{"compound": "AlPO4", "space_group": "I-4", "method": "PET-OMAD-S (machine-learned potential)", "average volume per atom [Å³/atom]": 16, "measured": "AlPO4 (P3221): volume 12.88 Å³/atom (298 K, diffraction)"}
{"compound": "GaAlAs2", "space_group": "Cm", "method": "SevenNet-l3i5+D3(BJ) (machine-learned potential)", "average volume per atom [Å³/atom]": 23}
{"compound": "AuLi2Cl3", "space_group": "Cmcm", "method": "revPBE+D3", "average volume per atom [Å³/atom]": 19}
{"compound": "NbCo2", "space_group": "Fd-3m, no. 227", "system": "(111) in-plane biaxial strain of -0.5%", "method": "PET-OMat-S (machine-learned potential)", "average volume per atom [Å³/atom]": 13, "measured": "unstrained NbCo2 (Fd-3m): volume 12.95 Å³/atom (diffraction)"}
{"compound": "Mg2HfGeO6", "space_group": "R3", "method": "DFT-PBEsol", "average volume per atom [Å³/atom]": 11}
{"compound": "TaNb2N3", "space_group": "Immm, no. 71", "system": "at 6 GPa", "method": "DFT-PBE", "average volume per atom [Å³/atom]": 11}
{"compound": "CoNiAl2", "space_group": "P4/mmm, no. 123", "system": "at 1.5 GPa", "method": "PET-OMAD-S (machine-learned potential)", "average volume per atom [Å³/atom]": 11}
{"compound": "ZrTaNbN3", "space_group": "Imm2, no. 44", "system": "(001) in-plane biaxial strain of +2.4%", "method": "DFT-r2SCAN", "average volume per atom [Å³/atom]": 11}
{"compound": "Al2NP", "space_group": "P3m1, no. 156", "system": "(11-20) in-plane biaxial strain of +1%", "method": "DFT-PBE", "average volume per atom [Å³/atom]": 15}
{"compound": "Lu2Pt8GaSb", "space_group": "R3m, no. 160", "method": "SevenNet-0 (machine-learned potential)", "average volume per atom [Å³/atom]": 18}
{"compound": "MgMn6Sn6", "space_group": "P6/mmm, no. 191", "system": "(10-11)-layered antiferromagnetic order", "method": "DFT-r2SCAN", "average volume per atom [Å³/atom]": 20}
{"compound": "HfTiO4", "space_group": "Pmmm", "system": "-1.5% uniaxial strain along [010]", "method": "PET-OMat-S (machine-learned potential)", "average volume per atom [Å³/atom]": 12}
{"compound": "Sc2GaAlN4", "space_group": "P4/mmm", "method": "vdW-DF-cx", "average volume per atom [Å³/atom]": 10}
{"compound": "layered alpha-LiAlO2", "system": "(0001) in-plane biaxial strain of -2.4%", "method": "DFT-PBEsol", "average volume per atom [Å³/atom]": 8, "measured": "unstrained LiAlO2 (P41212): volume 10.43 Å³/atom (345 K, diffraction)"}
{"compound": "chalcopyrite AgGaS2", "space_group": "I-42d, no. 122", "method": "DFT-PBEsol", "average volume per atom [Å³/atom]": 21, "measured": "volume 21.30 Å³/atom (diffraction)"}
{"compound": "Li6Hf2O7", "space_group": "C2/c", "method": "PET-OMat-S (machine-learned potential)", "average volume per atom [Å³/atom]": 10}
{"compound": "AgAuNi4Sn4", "space_group": "Pm, no. 6", "system": "[010] axis strained uniaxially by +2.4%", "method": "DFT (LDA)", "average volume per atom [Å³/atom]": 16}
{"compound": "Li3AuO", "space_group": "Pm-3m", "method": "SCAN", "average volume per atom [Å³/atom]": 12}
{"compound": "LiRh2As", "space_group": "Fm-3m, no. 225", "system": "at 6 GPa", "method": "PET-OMat-S (machine-learned potential)", "average volume per atom [Å³/atom]": 13}
{"compound": "FeCoNi", "space_group": "I4mm, no. 107", "method": "DFT-PBE", "average volume per atom [Å³/atom]": 11}
{"compound": "Sr2ZrTiO6", "space_group": "P4mm, no. 99", "method": "SevenNet-0 (machine-learned potential)", "average volume per atom [Å³/atom]": 14}
{"compound": "α-rhombohedral B", "method": "DFT (LDA)", "average volume per atom [Å³/atom]": 7, "measured": "volume 7.32 Å³/atom (diffraction)"}
{"compound": "Ba2ZrTiO6", "space_group": "P4mm", "method": "DFT-PBE", "average volume per atom [Å³/atom]": 14}
{"compound": "Ba2LaTaO6", "space_group": "C2/m, no. 12", "method": "DFT-PBEsol", "average volume per atom [Å³/atom]": 16}